{"formula": "marcasite-type FeP2", "sg": "Pnnm", "xc": "DFT (r2SCAN)", "volume [Å^3/atom]": 12.6}
{"formula": "tetragonal Tl₂HgSnTe₄", "sg": "No. 121", "xc": "r2SCAN+rVV10", "volume [Å^3/atom]": 32.5, "observed": "volume = 31.54 Å³/atom (175 K, diffraction)"}
{"formula": "tetragonal Nb₄NiGe", "sg": "No. 124", "xc": "DFT (r2SCAN)", "volume [Å^3/atom]": 16.3}
{"formula": "tetragonal BaZnIn₃", "sg": "No. 107", "xc": "DFT (r2SCAN)", "volume [Å^3/atom]": 27.4}
{"formula": "tetragonal MgIr₂B₂", "sg": "No. 139", "xc": "DFT (r2SCAN)", "volume [Å^3/atom]": 11.6}
{"formula": "cubic LiZnSb", "sg": "No. 216", "xc": "DFT (r2SCAN)", "volume [Å^3/atom]": 21.3}
{"formula": "cubic K₂NiF₆", "sg": "No. 225", "xc": "r2SCAN+rVV10", "volume [Å^3/atom]": 13.9}
{"formula": "tetragonal TmPt₂Si₂", "sg": "No. 139", "xc": "DFT (r2SCAN)", "volume [Å^3/atom]": 16.8, "observed": "volume = 16.73 Å³/atom (diffraction)"}
{"formula": "full-Heusler Fe2NbAl", "sg": "Fm-3m", "xc": "DFT (r2SCAN)", "volume [Å^3/atom]": 12.7}
{"formula": "double perovskite Ba₂ScSbO₆", "xc": "DFT (r2SCAN)", "volume [Å^3/atom]": 13.9}
{"formula": "monoclinic K₂ZrF₆", "sg": "No. 15", "xc": "r2SCAN+rVV10", "volume [Å^3/atom]": 14.0, "observed": "volume = 14.49 Å³/atom (295 K, diffraction)"}
{"formula": "cubic Sr₂ScSbO₆", "sg": "No. 225", "xc": "DFT (r2SCAN)", "volume [Å^3/atom]": 13.1}
{"formula": "cubic Hg₃CdTe₄", "sg": "No. 215", "xc": "r2SCAN+rVV10", "volume [Å^3/atom]": 34.7}
{"formula": "omeiite (OsAs₂)", "sg": "No. 58", "xc": "DFT (r2SCAN)", "volume [Å^3/atom]": 17.1, "observed": "volume = 16.82 Å³/atom (diffraction)"}
{"formula": "Hf₂InC MAX phase", "xc": "DFT (r2SCAN)", "volume [Å^3/atom]": 17.6}
{"formula": "D019 WIr₃", "sg": "No. 194", "xc": "DFT (PBE)", "volume [Å^3/atom]": 14.7, "observed": "volume = 14.35 Å³/atom (diffraction)"}
{"formula": "cubic NaTaF₆", "sg": "No. 225", "xc": "DFT (r2SCAN)", "volume [Å^3/atom]": 18.2}
{"formula": "trigonal YCuSe₂", "sg": "No. 156", "xc": "DFT (r2SCAN)", "volume [Å^3/atom]": 23.1}
{"formula": "monoclinic KSbS₂", "sg": "No. 15", "xc": "r2SCAN+rVV10", "volume [Å^3/atom]": 28.6}
{"formula": "AcH2", "sg": "Fm-3m", "xc": "DFT (r2SCAN)", "volume [Å^3/atom]": 17.3}
{"formula": "CLYC (Cs₂LiYCl₆)", "xc": "r2SCAN+rVV10", "volume [Å^3/atom]": 28.0, "observed": "volume = 28.82 Å³/atom (diffraction)"}
{"formula": "cubic MgSnF₆", "sg": "No. 225", "xc": "DFT (r2SCAN)", "volume [Å^3/atom]": 15.3}
{"formula": "cubic Cs₂LiLuI₆", "sg": "No. 225", "xc": "r2SCAN+rVV10", "volume [Å^3/atom]": 40.9}
{"formula": "tetragonal CeIn", "sg": "No. 123", "xc": "DFT-LDA", "volume [Å^3/atom]": 24.0}